formula  symmetry  system  method  result  expt.
SnSSe  -  atomically thin sheet  DFT-HSE06  computed band gap 1.68 eV  -
CdZn3S3Se  P3m1  +3% biaxial strain in the (0001) plane  PET-OMat-S (machine-learned potential)  lowest optical phonon at the zone centre (negative if imaginary) 42.45 cm⁻¹  -
monoclinic AlB₅N₃As₃  C2  -  r2SCAN+rVV10  computed smallest direct gap 1.836 eV  -
rhombohedral PbHgS₂  R3m  at a pressure of 1.5 GPa  HSE06@PBE  computed smallest direct gap 1.793 eV  -
hexagonal MnPtGa  P63/mmc  spins alternating (0001) planes  DFT-PBE  lattice constant a 4.357 Å; lattice constant c 5.518 Å; density 11.70 g/cm³; mean distance to the nearest neighbour 2.597 Å  MnPtGa (P63/mmc): a = 4.328, c = 5.576 Å (diffraction)
BaCaHf2O6  I-42m  -  DFT-r2SCAN  electron effective mass 0.82 electron masses  -
orthorhombic PVO₄  Cmmm  biaxially strained by +2.4% in the (001) plane  HSE03  magnetic moment 0.00 μB per atom  -
CrVO3  R3c  -  DFT-PBE  density of states within about 0.2 eV of the Fermi level 0.501 states/eV per atom; spin polarisation near the Fermi level -100 %; largest spin moment on one atom 2.106 μB  -
tetragonal MgGeO₂  P4mm  -  LDA (VWN)  computed band gap 1.45 eV  -
tetragonal LaNiCoGe₂  I-4m2  -  DFT-PBEsol  density of states within about 0.2 eV of the Fermi level 0.748 states/eV per atom; spin polarisation near the Fermi level -10.68 %; largest spin moment on one atom 0.895 μB  -
tetragonal CuInTe₂  I-42d  biaxially strained by +1.5% in the (110) plane  PET-MAD-S 1.6 (machine-learned potential)  energy relative to the unstrained cell 3.778 meV/atom; mean in-plane stress, positive in tension 1.276 GPa  -
L10 NiCu  P4/mmm  -2.4% biaxial strain in the (001) plane, other dimensions held  DFT-PBEsol  computed band gap 0.00 eV  -
hexagonal TaPbSe₂  P-6m2  -  rev-vdW-DF2  density of states within about 0.2 eV of the Fermi level 0.423 states/eV per atom; mean Fermi velocity 5.248 10⁵ m/s  -
orthorhombic Pb₃SnSe₄  Cmmm  -  DFT-PBE  volume 29.5 Å³ per atom  -
LiS2O2Cl  Imm2  -  PBE+D3(BJ)  formation energy 0.15 eV per atom  -
orthorhombic Ta₂Nb₄AsP₅  Imm2  -  PET-OMAD-S (machine-learned potential)  bulk modulus 181 GPa  -